{"compound": "TiNb₄", "space_group": "Fmmm, orthorhombic", "method": "MACE-MPA-0 (machine-learned potential)", "mean atomic volume [A^3/atom]": 18.0}
{"compound": "InGa₅Te₃Se₃", "space_group": "Cm, monoclinic", "system": "pressurized to 0.5 GPa", "method": "rev-vdW-DF2", "mean atomic volume [A^3/atom]": 28.0}
{"compound": "C2H4N2Te2", "space_group": "P21/c", "method": "r2SCAN+D3(BJ)", "mean atomic volume [A^3/atom]": 16.0}
{"compound": "Cu₂C₂N₂TeSe", "space_group": "P3m1, trigonal", "method": "r2SCAN", "mean atomic volume [A^3/atom]": 21.6}
{"compound": "chalcopyrite AgInS₂", "space_group": "I-42d, tetragonal", "system": "+0.75% isotropic strain within the (001) plane", "method": "PET-OMAD-S (machine-learned potential)", "mean atomic volume [A^3/atom]": 24.0, "observed": "unstrained AgInS2 (I-42d): volume 24.16 Å³/atom (diffraction)"}
{"compound": "NbCo4Ga3", "space_group": "I4/mmm", "method": "PBEsol", "mean atomic volume [A^3/atom]": 12.1}
{"compound": "Pb7S5Se2", "space_group": "C2/m", "method": "HSE06", "mean atomic volume [A^3/atom]": 27.4}
{"compound": "CoPt7", "space_group": "Fm-3m", "system": "+2% biaxial strain in the (001) plane", "method": "r2SCAN", "mean atomic volume [A^3/atom]": 15.2}
{"compound": "KBi2NbS6", "space_group": "C2/m", "method": "SevenNet-0 (machine-learned potential)", "mean atomic volume [A^3/atom]": 26.8}
{"compound": "UPb", "space_group": "P4/mmm, tetragonal", "method": "PET-OMat-S (machine-learned potential)", "remark": "doubtful: it relaxed to a cell whose proportions differ from the given one's by over 8%", "mean atomic volume [A^3/atom]": 27.3, "observed": "UPb (I41/amd): volume 27.57 Å³/atom (diffraction)"}
{"compound": "PbSnSTe", "space_group": "P2/m, monoclinic", "method": "r2SCAN", "mean atomic volume [A^3/atom]": 29.4}
{"compound": "Sc₂Zn₃Si", "space_group": "Fmmm, orthorhombic", "method": "PET-OMAD-S (machine-learned potential)", "mean atomic volume [A^3/atom]": 16.3}
{"compound": "B1 CdO", "method": "PBEsol", "mean atomic volume [A^3/atom]": 12.9, "observed": "volume 12.95 Å³/atom (diffraction)"}
{"compound": "Ni₂Mo₂Si₃Ge", "space_group": "P4mm, tetragonal", "method": "AM05", "mean atomic volume [A^3/atom]": 12.7}
{"compound": "C₂₂H₁₄N₂", "space_group": "P2₁/c, monoclinic", "system": "pressurized to 3 GPa", "method": "r2SCAN+D3(BJ)", "mean atomic volume [A^3/atom]": 8.0, "observed": "C22H14N2 (P21/c) at ambient pressure: volume 9.59 Å³/atom (293 K, diffraction)"}
{"compound": "Fe2Ni9Pb", "space_group": "P4/mmm", "method": "MACE-MPA-0 (machine-learned potential)", "mean atomic volume [A^3/atom]": 12.0}
{"compound": "TiSn2Pt2Se10", "space_group": "C2/m", "system": "at 6 GPa", "method": "r2SCAN+D3(BJ)", "mean atomic volume [A^3/atom]": 21.0}
{"compound": "Sr2In6Cd", "space_group": "P-3m1", "method": "PBEsol", "mean atomic volume [A^3/atom]": 27.1}
{"compound": "ScAuSnS₄", "space_group": "Imma, orthorhombic", "method": "PET-OMat-S (machine-learned potential)", "mean atomic volume [A^3/atom]": 22.5}
{"compound": "NiMgAs", "space_group": "F-43m", "method": "mBEEF", "mean atomic volume [A^3/atom]": 15.5}
{"compound": "RbKC₂O₂", "space_group": "Cmcm, orthorhombic", "system": "+1.5% uniaxial deformation along [010]", "method": "CHGNet 0.3.0 (machine-learned potential)", "mean atomic volume [A^3/atom]": 18.0}
{"compound": "Ba2Bi2O5", "space_group": "Ima2", "method": "PBEsol", "mean atomic volume [A^3/atom]": 19.1}
{"compound": "HfS₂", "space_group": "P6₃/mmc, hexagonal", "method": "r2SCAN+D3(BJ)", "mean atomic volume [A^3/atom]": 22.1}
{"compound": "MgVBr₆", "space_group": "R-3, rhombohedral", "system": "+3% isotropic strain within the (0001) plane", "method": "r2SCAN", "mean atomic volume [A^3/atom]": 27.5}
{"compound": "Cd₈SeS₃Te₄", "space_group": "Pm, monoclinic", "method": "r2SCAN", "mean atomic volume [A^3/atom]": 30.6}
{"compound": "V₈Ni", "space_group": "I4/mmm, tetragonal", "method": "PBEsol", "mean atomic volume [A^3/atom]": 12.6}
{"compound": "Mg₂Sn₂SbPAs₂", "space_group": "P1, triclinic", "method": "HSE06", "mean atomic volume [A^3/atom]": 28.4}
{"compound": "Ga2B2As3Sb", "space_group": "P3m1", "method": "PET-OMat-S (machine-learned potential)", "mean atomic volume [A^3/atom]": 19.7}
{"compound": "Zr₃TiAs₄", "space_group": "P3m1, trigonal", "system": "pressurized to 7.5 GPa", "method": "r2SCAN", "mean atomic volume [A^3/atom]": 18.7}
{"compound": "CuAl3P2Te2", "space_group": "P-4m2", "method": "PBEsol", "mean atomic volume [A^3/atom]": 23.5}
{"compound": "CdHfF₆", "space_group": "P4/mmm, tetragonal", "system": "P4/mmm configuration, 33% heteroatomic pairs", "method": "PET-OMAD-S (machine-learned potential)", "mean atomic volume [A^3/atom]": 19.4}
{"compound": "Y2SnC", "space_group": "P63/mmc", "system": "-2.4% uniaxial strain along [11-20]", "method": "PBEsol", "mean atomic volume [A^3/atom]": 21.5}